Calculations on CuScS2 (space group Pnma, No. 62) with r2SCAN+rVV10 yield a total (electronic + ionic) dielectric constant of 17.7.

Calculations on IrAsSe (space group Pca21, No. 29) with r2SCAN+rVV10 yield a ρ of 10.89 g/cm3, a decomposition energy ΔEd (compound minus competing phases) of -143 meV atom⁻¹ and a cohesive energy Ec of 5.08 eV/atom. When IrAsSe (pyrite-type derivative) is measured, the density is 10.97 g/cm³ (298 K, X-ray density).

Calculations on palladium selenite (space group C2/m, No. 12) with r2SCAN+rVV10 yield a volume per atom of 14.5 Å³/atom. Experimentally, PdSeO3 (P21/m) has a volume of 15.14 Å³/atom (193 K, diffraction).

Calculations on NaPbSeBr (space group P4/nmm, No. 129) with r2SCAN yield a DOS effective mass of electrons mde of 1.16 m_e, an electron effective mass in the lightest direction of 0.15 m_e, an electron effective mass in the heaviest direction of 6.79 m_e, a splitting between the lowest and next conduction bands at the conduction band minimum of 0.20 eV, a density of states effective mass of holes mdh of 1.38 m_e and a hole effective mass in the lightest direction of 0.14 m_e.

With r2SCAN+rVV10, we obtain for LiSrN (space group P42/mmc) a total (electronic + ionic) dielectric constant of 12.3.

Calculations on Pt2BeZn (space group P4/mmm, No. 123) with phonons alone in r2SCAN, at 300 K yield a mean free path of conduction electrons at 300 K with the r2SCAN meta-GGA of 29.0 nm.

Calculations on RbZn2Bi2 (space group I4/mmm) with r2SCAN+rVV10 yield a transparency bandwidth above the lowest plasmon energy of 0.00 eV, a width of the photon-energy range with indefinite permittivity of 1.19 eV, a chroma √(a*² + b*²) of 16, a CIE L* of 60, a CIE a* of -3 and a yellowness (b*) of -16.

Calculations on ScCoSn (space group Pnma, No. 62) with r2SCAN yield a root mean square Fermi velocity of 4.18 10⁵ m/s.

With r2SCAN, we obtain for Sc2TcRu3 (space group P63/mmc, No. 194) a ΔEf of -0.39 eV/atom.

Calculations on Cs2CaGeCl6 (space group Fm-3m) with an optimally tuned hybrid (PBE-based, with a spin-orbit correction) yield a calculated difference between the minimum direct gap and the fundamental gap with the optimally tuned hybrid functional of 0.00 eV.

With r2SCAN, we obtain for Ag3Ta3O6(BO3)2 (space group P-62m, No. 189) a ρ of 7.13 g/cm3, a decomposition energy ΔEd (compound minus competing phases) of 57 meV atom⁻¹ and a cohesive energy Ec of 6.23 eV/atom.

Calculations on potassium tetraperoxotantalate (space group I-42m, No. 121) with r2SCAN yield a maximum electromechanical coupling coefficient k_t² of 2.9 %, a maximum longitudinal piezoelectric stress coefficient of 0.38 C/m2, a maximum e31,f of 0.85 C/m2 and a hydrostatic piezoelectric coefficient dh of 0.0 pC/N.